Within PBE, C₂Ca (space group I4/mmm) is found to have a cell volume per atom of 16.1 A^3/atom. As measured, C2Ca (P-1) has a volume of 16.32 Å³/atom (diffraction).
magnetite (Fe3O4) (space group Fd-3m) was studied in HSEsol, where its cell volume per atom equals 10.3 A^3/atom. Experiment gives it a volume of 10.57 Å³/atom (diffraction).